Computed values

1. zirconium nitride (space group #189), ε_biax = +2.4% in the (0001) plane: HSE calculated band gap E_g 0.00 eV [measured: unstrained ZrN (Fm-3m): band gap = 0 eV (a metal, no gap)]
2. MgTiRhGa (space group #216): TM E_f -0.54 eV/atom
3. Mn2Fe2N (space group #123): r²SCAN ρ_calc 6.670 g/cm³, mean nearest-neighbour distance 2.099 Å, mean Mn–neighbor distance (2 nearest neighbors) 1.951 Å, mean Fe–neighbor distance (2 nearest neighbors) 2.334 Å
4. Sn3C (space group #44): r2SCAN+SOC cell volume per atom 26.1 Å3/atom
5. InGa3P2As2 (space group #38): DFT-LDA E_f -0.30 eV/atom
6. Ta2Ge3 (space group #139): PET-OMat-S (machine-learned potential) G_H 65.08 GPa, VRH Young's modulus 169.5 GPa, C11 191.7 GPa, C12 104.8 GPa, C13 112.8 GPa, C33 255.2 GPa
7. CaMg2P2 (space group #164), -2.4% [0001] uniaxial strain: HSE calculated band gap E_g 1.95 eV
8. Mg2Bi2O7 (space group #12): GGA-PBEsol (remark: without LO-TO splitting) highest phonon wavenumber at q = 0 (without LO–TO splitting) 780 1/cm
9. V3CoIr2 (space group #12): r²SCAN cell volume per atom 13.0 Å3/atom
10. LuC8 (space group #191): N12-SX electronic density of states near the Fermi level (within about 0.2 eV) 0.147 states/eV per atom
11. NaLi2Se3S6 (space group #44): MS1 (remark: doubtful: it includes the strain energy of another functional's geometry) mixing energy relative to NaLi2Se9 and NaLi2S9 in the Imm2 structure 7.192 meV per atom
12. In2SbBi (space group #115): r²SCAN cell volume per atom 36.9 Å3/atom
13. WCo4Al3 (space group #139), in the WRu4Al3 lattice: PBEsol+SOC net spin moment 0.38 μB/atom
14. indium oxide (space group #159): GLLB-SC calculated band gap E_g 1.18 eV [measured: In2O3 (phase not stated): optical gap = 3.7 eV (direct)]
15. Sc2HfSnC (space group #123): HSE min. optical phonon freq. at Γ (imag. as negative) 120.8 1/cm
16. calcium tungstate (space group #88): AM05 cell volume per atom 13.0 Å3/atom [measured: volume = 13.03 Å³/atom (diffraction)]
17. Sb3GaSe2S2Te2 (space group #8): HSE06+D3(BJ) calculated band gap E_g 1.06 eV
18. Pd5ZnSe (space group #123): r²SCAN electronic density of states near the Fermi level (within about 0.2 eV) 0.281 states/eV per atom
19. Sc2HfInC (space group P4/mmm), +1% uniaxial strain along [110]: r²SCAN cell volume per atom 18.6 Å3/atom
20. Ca4NPTe (space group #63): SOGGA11 calculated band gap E_g 0.90 eV
21. TaPt2Al (space group #123): HSE min. optical phonon freq. at Γ (imag. as negative) 87.11 1/cm
22. Ta2Au (space group #129): r²SCAN cell volume per atom 17.7 Å3/atom
23. KLiMgTe2 (space group #119): RS-DDH calculated band gap E_g 3.40 eV
24. Ga2Al3N3P2 (space group #160), under 7.5 GPa: GGA-PBEsol min. optical phonon freq. at Γ (imag. as negative) 55.00 1/cm